Simulation summary

At the PET-OMat-S (machine-learned potential) level, BaSrAl4 (Imm2, no. 44) shows a mean atomic volume of 26.3 A^3/atom.

According to DFT (PBEsol), LiInSn2O6 (R3, no. 146) has a mean atomic volume of 11.7 A^3/atom.

According to DFT (PBEsol), In6WO12 (R-3, no. 148) (-1.2% uniaxial strain along [0001]) has a mean atomic volume of 12.3 A^3/atom. Experiment gives unstrained In6WO12 (R-3) a volume of 12.19 Å³/atom (diffraction).

At the MACE-MPA-0 (machine-learned potential) level, Ba2Lu2O5 (P4/mmm, no. 123) shows a mean atomic volume of 17.6 A^3/atom.

According to r²SCAN+SOC, KMgCuSe2 (P2/c, no. 13) has a mean atomic volume of 26.4 A^3/atom.

According to DFT (PBEsol), RaPdCl6 (R-3m, no. 166) has a mean atomic volume of 25.4 A^3/atom.

At the DFT-LDA level, ZnPbSn2S2Se2 (P2/m) shows a mean atomic volume of 23.0 A^3/atom.

According to r²SCAN+D3(BJ), HfSnPtSe6 (R3, no. 146) (at 1.5 GPa) has a mean atomic volume of 23.7 A^3/atom.

At the r2SCAN meta-GGA level, Hf2Pt3 (I4/mmm, no. 139) shows a mean atomic volume of 17.6 A^3/atom.

According to PET-MAD-S 1.6 (machine-learned potential), chalcopyrite ZnSnP2 has a mean atomic volume of 22.7 A^3/atom.

At the HSE06 hybrid DFT level, Mg2NbO3 (C2/m) shows a mean atomic volume of 9.9 A^3/atom.

At the B1WC level, Ga4B2As3Sb3 (P3m1) (+1% biaxial strain in the (0001) plane) shows a mean atomic volume of 22.4 A^3/atom.

According to r²SCAN+SOC, Ni3In2Au (P6/mmm, no. 191) has a mean atomic volume of 16.6 A^3/atom.

According to BEEF-vdW, YMn2Pb2 (I4/mmm, no. 139) (remark: not the ground state) has a mean atomic volume of 24.6 A^3/atom.

At the r2SCAN meta-GGA level, Mg2CdHgTe4 (I-4, no. 82) shows a mean atomic volume of 34.5 A^3/atom.

According to SOGGA11, Ga3Al2As4Sb (Imm2, no. 44) has a mean atomic volume of 24.0 A^3/atom.

According to r2SCAN meta-GGA, Zr3C2 (P-3m1) (-0.75% biaxial strain in the (11-20) plane) has a mean atomic volume of 15.6 A^3/atom.

At the DFT (PBEsol) level, Cd5SeTe4 (R3m) (-3% biaxial strain in the (0001) plane) shows a mean atomic volume of 31.8 A^3/atom.

At the r²SCAN+rVV10 level, 2H-VS2 shows a mean atomic volume of 17.7 A^3/atom.

At the DFT (PBEsol) level, Ga2SeTe2 (Imm2, no. 44) (at 2 GPa) shows a mean atomic volume of 27.1 A^3/atom.

According to r²SCAN+rVV10, Mg2CoZn3 (R-3m) has a mean atomic volume of 14.7 A^3/atom.

According to DFT (PBEsol), cristobalite-type GeO2 (P41212, no. 92) (+1% biaxial strain in the (110) plane) has a mean atomic volume of 15.1 A^3/atom. When unstrained GeO2 (P42/mnm) is measured, the volume is 9.21 Å³/atom (diffraction).

At the vdW-DF3-opt1 level, Ti3Ta2NbMn3Ru3 (Cmm2, no. 35) shows a mean atomic volume of 14.1 A^3/atom.

At the rMS-RPBEl level, La2InSi (Fm-3m) shows a mean atomic volume of 28.1 A^3/atom.